Calculated properties

With DFT-PBEsol, we obtain for Ni$_{2}$CuSn (space group R3m) (+2% biaxial strain in the (0001) plane) a cell volume per atom of 13.2 Å³/atom. Experimentally, unstrained Ni2CuSn (Fm-3m) has a volume of 13.05 Å³/atom (diffraction).
Calculations on HfTiZr$_{2}$O$_{8}$ (space group P$\bar{4}$2m) (-2% uniaxial strain along [001]) with optB88-vdW yield a cell volume per atom of 10.9 Å³/atom.
With DFT-PBE, we obtain for AuAlS2 (space group P63/mmc) a cell volume per atom of 19.8 Å³/atom.
Calculations on dhcp Al (space group P6$_{3}$/mmc) with DFT-r2SCAN yield a cell volume per atom of 16.0 Å³/atom. As measured, Al (Fm-3m) has a volume of 16.60 Å³/atom (diffraction).
With DFT-PBE, we obtain for cubic NbC a cell volume per atom of 11.4 Å³/atom. Experimentally, it has a volume of 11.16 Å³/atom (diffraction).
Calculations on SiSe$_{2}$ (space group C2) (-1% biaxial strain in the (001) plane) with DFT-PBEsol yield a cell volume per atom of 30.2 Å³/atom. When unstrained SiSe2 (Ibam) is measured, the volume is 28.25 Å³/atom (diffraction).
With DFT-r2SCAN, we obtain for CrVAsP (space group P3m1) (at 1.5 GPa) a cell volume per atom of 13.4 Å³/atom.
Calculations on BaSb$_{2}$O$_{6}$ (space group P$\bar{3}$1m) with DFT-PBE yield a cell volume per atom of 16.3 Å³/atom. Experimentally, it has a volume of 15.59 Å³/atom (294 K, diffraction).
Calculations on CsCl-type InSb (space group Pm$\bar{3}$m) with DFT (LDA) yield a cell volume per atom of 25.1 Å³/atom. Experiment gives InSb (F-43m) a volume of 33.98 Å³/atom (diffraction).
With MACE-MPA-0 (machine-learned potential), we obtain for In2O3 (space group R-3) a cell volume per atom of 14.1 Å³/atom. In experiments on In2O3 (R-3c), the volume is 12.61 Å³/atom (diffraction).
With PET-OMAD-S (machine-learned potential), we obtain for MgZnO$_{2}$ (space group R3m) a cell volume per atom of 11.9 Å³/atom.
Calculations on Fe$_{5}$Pt$_{3}$ (space group Im$\bar{3}$m) with DFT-PBE yield a cell volume per atom of 13.8 Å³/atom.
Calculations on ZnO (space group P42/mnm) with DFT-PBEsol yield a cell volume per atom of 12.4 Å³/atom. Measurements on ZnO (P63mc) find a volume of 11.90 Å³/atom (293 K, diffraction).
With MACE-MPA-0+D3(BJ) (machine-learned potential), we obtain for Sr$_{2}$PbZrO$_{6}$ (space group P4/mmm) (at 3 GPa) a cell volume per atom of 14.6 Å³/atom.
With DFT-r2SCAN, we obtain for Nb$_{2}$V$_{2}$GeSi (space group P4mm) a cell volume per atom of 15.0 Å³/atom.
Calculations on VZr2N3 (space group I4/mmm) with DFT-PBE yield a cell volume per atom of 11.3 Å³/atom.
With GFN1-xTB (tight binding), we obtain for SnGe3 (space group P3m1) (+2.4% uniaxial strain along [0001]) a cell volume per atom of 26.4 Å³/atom.
Calculations on HfSi$_{3}$C$_{4}$ (space group P3m1) (at 20 GPa) with DFT-r2SCAN yield a cell volume per atom of 10.7 Å³/atom.
Calculations on L10 NiCu (space group P4/mmm) with DFT-PBEsol yield a cell volume per atom of 10.8 Å³/atom.
With PBE+D3(BJ), we obtain for WMoS$_{3}$Se (space group P3m1) a cell volume per atom of 17.9 Å³/atom.
With PET-OMat-S (machine-learned potential), we obtain for CaY$_{2}$CrO$_{6}$ (space group R$\bar{3}$) (-3% biaxial strain in the (0001) plane) a cell volume per atom of 12.5 Å³/atom.
With rev-vdW-DF2, we obtain for Ru$_{2}$Si (space group P6$_{3}$/mmc) (at 16 GPa) a cell volume per atom of 12.6 Å³/atom.
With MACE-MPA-0 (machine-learned potential), we obtain for Ca$_{2}$ZrSnO$_{6}$ (space group Fm$\bar{3}$m) a cell volume per atom of 13.9 Å³/atom.
Calculations on W3MoS4Se4 (space group P3m1) (+1.2% uniaxial strain along [1-100]) with PBE+D3(BJ) yield a cell volume per atom of 18.7 Å³/atom.